| Formula | Symmetry | Case | Functional | Result | experimental value |
|---|---|---|---|---|---|
| LiHgCl<sub>3</sub> | Pnma | - | the Bethe-Salpeter equation (on r2SCAN's bands) | binding energy of the lowest singlet exciton by the Bethe-Salpeter equation 1.121 eV; height of the lowest singlet exciton above the lowest triplet 349.0 meV; best-polarised oscillator strength of the first bright exciton 0.6 per nm³; total oscillator strength of the first bright exciton 0.19 per nm³; separation of the lowest singlet from the first that isn't dark 6 meV; height of the first bright exciton above the lowest singlet 6 meV | - |
| GaSb2Te | P4/mmm | - | r2SCAN+rVV10 | bulk modulus 58 GPa | - |
| Cu<sub>3</sub>RuO<sub>6</sub> | R-3 | - | DFT (r2SCAN) | density 6.40 g/cm³; energy above competing phases 79 meV/atom; cohesive energy 4.26 eV/atom; states at Fermi level 0.29 per eV per atom | - |
| Ba<sub>4</sub>LaO<sub>5</sub> | I4 | - | DFT (r2SCAN) | product of λ and the phonons' mean square energy 199 meV²; logarithmic mean energy of the phonons that couple in r2SCAN, with any correction for spin-orbit coupling 19.4 meV | - |
| SbSiTe3 | No. 148 | - | HSE06+D3 | computed least direct gap 0.71 eV; density 5.94 g/cm³; energy above competing phases -22 meV/atom | band gap = 0.6 eV (powder, optical absorption edge) |
| Hf<sub>2</sub>ZrN<sub>4</sub> | Cmcm | - | DFT (r2SCAN) | shear modulus 139 GPa; Young's modulus 351 GPa | - |
| rhombohedral perovskite BiAlO<sub>3</sub> | - | - | r2SCAN with the gap of HSE06, with independent particles | film's extinction coefficient k at 532 nm 0.00; film's refractive index n at 532 nm 2.38 | - |
| GeV<sub>3</sub>O<sub>9</sub> | Cc | - | Boltzmann equation in the hybrid HSE06 | share of the lattice thermal conductivity that is tunnelling between modes at 300 K by the Boltzmann equation in HSE06 39.36 %; mean width of the phonons, as a share of their frequency, in HSE06 at 300 K 4.3 % | - |
| BaSr<sub>2</sub>O<sub>3</sub> | P-3m1 | - | r2SCANh | net magnetic moment 0.0 μB/atom | - |
| KAlF4 | P21/m | - | hybrid DFT (HSE06) | computed band gap 9.4 eV | - |
| Ti<sub>4</sub>Fe<sub>2</sub>As<sub>3</sub> | Amm2 | - | DFT (r2SCAN) | volume 15 Å³/atom | - |
| Cs2VCl6 | Fm-3m | (111) surface | DFT (r2SCAN) | ionization energy 6.0 eV | - |